{"compound": "wurtzite CdTe", "space_group": "P63mc, #186", "system": "under biaxial strain of -0.75% in the (11-20) plane", "method": "HSE06 hybrid DFT", "computed lowest direct bandgap [eV]": 1.571, "experiment": "CdTe (P63mc): band gap 1.47 eV (film, UV-Vis absorption)"}
{"compound": "NNbO2Sr", "space_group": "I4cm, #108", "system": "uniaxial strain ∥ [110]: +0.5%", "method": "DFT (PBEsol)", "energy relative to the unstrained structure [meV atom⁻¹]": 0.257, "uniaxial stress (tension positive) [GPa]": 1.258}
{"compound": "LaPt3Cu2", "space_group": "P6/mmm", "system": "on the lattice of LaNi3Cu2", "method": "DFT (PBEsol)", "c-axis resistivity–mean free path product [10⁻¹⁶ Ω m²]": 7.603}
{"compound": "TiAl3-type Pd3In", "space_group": "I4/mmm", "system": "at 2.5 GPa", "method": "vdW-DF2", "frequency of the lowest Γ-point optical mode (negative values denote imaginary frequencies) [cm^-1]": 111.2}
{"compound": "NiV4", "space_group": "C2/m, #12", "method": "r2SCAN+rVV10", "volume per atom [Å^3/atom]": 12}
{"compound": "K2Li2Se4Ti", "space_group": "C222, #21", "system": "shear strain of +0.75% between the [100] and [001] directions", "method": "DFT (PBEsol)", "energy relative to the unstrained structure [meV atom⁻¹]": 0.054, "τ [GPa]": 0.089}
{"compound": "MgZnPt2O6", "space_group": "R3", "method": "HSE06 hybrid DFT", "enthalpy of formation [eV/atom]": -1.1}
{"compound": "Fe2Gd2Mn", "space_group": "Immm, #71", "method": "PET-OMat-S (machine-learned potential)", "remark": "without LO-TO splitting", "ω_max(Γ) [cm^-1]": 209}
{"compound": "ordered Ga0.5Al0.5N", "space_group": "P4/mmm, #123", "system": "under biaxial strain of -1% in the (100) plane", "method": "DFT (PBEsol)", "energy relative to the unstrained structure [meV atom⁻¹]": 3.746, "direction-averaged in-plane stress σip (positive for tension) [GPa]": -6.288}
{"compound": "AgAl2LiSe4", "space_group": "I-4, #82", "method": "r2SCAN meta-GGA", "volume per atom [Å^3/atom]": 24}
{"compound": "ordered In0.25Ga0.75As0.25Sb0.75", "space_group": "P3m1, #156", "system": "same cell size and shape as InGa3PSb3", "method": "GAM", "DOS near EF (about ±0.2 eV) [states/eV per atom]": 0.061}
{"compound": "As2Se5", "space_group": "Fdd2, #43", "method": "r2SCAN50", "computed lowest direct bandgap [eV]": 5.165}
{"compound": "ordered W0.5Mo0.5C", "space_group": "P-6, #174", "method": "MS-PBEl", "DOS near EF (about ±0.4 eV) [states/eV per atom]": 0.212}
{"compound": "Ge2IrSr", "space_group": "R-3m, #166", "method": "DFT-LDA", "frequency of the lowest Γ-point optical mode (negative values denote imaginary frequencies) [cm^-1]": 72.26}
{"compound": "FLaS2Sr", "space_group": "P4/nmm, #129", "method": "PET-MAD-S 1.6 (machine-learned potential)", "frequency of the lowest Γ-point optical mode (negative values denote imaginary frequencies) [cm^-1]": 20.37}
{"compound": "Au3MgTi2", "space_group": "P4/mmm, #123", "method": "SOGGA", "volume per atom [Å^3/atom]": 16}
{"compound": "α-quartz GeO2", "space_group": "P3121", "system": "+1.5% biaxial strain in the (0001) plane", "method": "r2SCAN+D3(BJ)", "frequency of the lowest Γ-point optical mode (negative values denote imaginary frequencies) [cm^-1]": 118.2, "ε∞ (isotropic average)": 2.940, "mean long-wavelength refractive index": 1.715, "extraordinary minus ordinary refractive index": 0.021, "experiment": "unstrained GeO2 (P42/mnm): electronic permittivity 4.4 (along c); unstrained GeO2 (hexagonal, P3121): refractive index 1.71, size of the birefringence 0.04"}
{"compound": "RhSb", "space_group": "P63/mmc, #194", "method": "vdW-DF", "remark": "without LO-TO splitting", "ω_max(Γ) [cm^-1]": 193}
{"compound": "Pd3CuNi2In6", "space_group": "R-3", "method": "SevenNet-l3i5 (machine-learned potential)", "Hill-averaged shear modulus GH [GPa]": 11.44, "Young's modulus (Voigt–Reuss–Hill average) [GPa]": 32.90, "elastic stiffness coefficient c11 [GPa]": 91.48, "elastic stiffness coefficient c12 [GPa]": 89.15, "elastic stiffness coefficient c13 [GPa]": 74.73, "elastic stiffness coefficient c33 [GPa]": 133.4}
{"compound": "CdTi5", "space_group": "P2/m, #10", "method": "OFR2", "volume per atom [Å^3/atom]": 17}
{"compound": "B2GeMgO6", "space_group": "R-3, #148", "method": "HSE06+BSE", "binding energy of the lowest Q = 0 exciton [eV]": 0.939, "lowest bright exciton energy [eV]": 5.855, "real part of the complex refractive index at 589 nm with excitonic effects": 1.881}
{"compound": "KNbO6Sc2", "space_group": "C2/m, #12", "system": "same cell size and shape as KY2NbO6", "method": "r2SCAN+D3(BJ)", "ε∞ (isotropic average)": 4.117, "mean long-wavelength refractive index": 2.029}
{"compound": "LiSTl", "space_group": "P3m1, #156", "method": "DFT (PBEsol)", "remark": "doubtful: two programs disagree under PBEsol", "extraordinary minus ordinary refractive index": 0.125}
{"compound": "MnPtTaTi", "space_group": "F-43m, #216", "method": "DFT (PBEsol)", "remark": "doubtful: the cell is unstable against strain in DFT", "elastic stiffness coefficient c11 [GPa]": 190.1, "elastic stiffness coefficient c12 [GPa]": 249.7, "elastic stiffness coefficient c44 [GPa]": 63.78}